RbCdP7 [P321]
functional: r²SCAN
net magnetic moment μ: 0.00 μ_B/atom

Cl6 Na2 Zr1 [P321]
functional: r²SCAN
net magnetic moment μ: 0.00 μ_B/atom

Al1 Cs3 F6 [R3̄c]
functional: r²SCAN
cell volume per atom: 21.5 Å3/atom
measured: Al1 Cs3 F6 (Fm-3m): volume 20.26 Å³/atom (diffraction)

Tb2PtAl6Si4 [R-3m]
functional: PBE
density ρ: 5.11 g cm⁻³
energy above the convex hull of competing phases: -3 meV per atom
DOS at the Fermi level: 0.24 per eV per atom

Cr1 I6 Li1 Rb2 [P3̄m1]
functional: r²SCAN
max. atomic moment: 3.10 μ_B
magnetization: 0.00 T
energy gain of the FM state over the most stable alternative spin configuration: -3 meV per magnetic atom

Ca1 O3 S1 [Pnma]
functional: PBE
net magnetic moment μ: 0.00 μ_B/atom

Cs1 F6 Ga1 Tl2 [P2₁/m]
functional: HSE06
cell volume per atom: 19.7 Å3/atom

Ag2TcI6 [R-3]
functional: r2SCAN+rVV10
cell volume per atom: 33.0 Å3/atom

As3 Ca1 Pd5 [Cmcm], spin-restricted
functional: r2SCAN+rVV10
cell volume per atom: 17.9 Å3/atom

Cd1 Cl6 Pd1 [R3̄]
functional: r2SCAN+rVV10
cell volume per atom: 22.4 Å3/atom

K1 Sb1 Zn1 [P6̄m2]
functional: HSE06
net magnetic moment μ: 0.00 μ_B/atom

Ba2 Fe1 Mo1 O6 [Cmcm]
functional: r²SCAN
formation energy from the elements: -2.56 eV/atom

zircon-type ScAsO₄ [I4₁/amd]
functional: HSE06
calculated smallest direct gap: 6.09 eV
density ρ: 4.42 g cm⁻³

Cu1 F4 O1 Tl4 [P4/nmm]
functional: r²SCAN
formation energy from the elements: -1.60 eV/atom

Bi2ZnO6 [P-31m]
functional: r2SCAN+rVV10
density ρ: 8.48 g cm⁻³
energy above the convex hull of competing phases: 154 meV per atom
energy of cohesion: 3.66 eV/atom

Cd3 K1 Na1 O4 [Cm]
functional: r²SCAN
density ρ: 5.12 g cm⁻³
energy above the convex hull of competing phases: 19 meV per atom
energy of cohesion: 3.11 eV/atom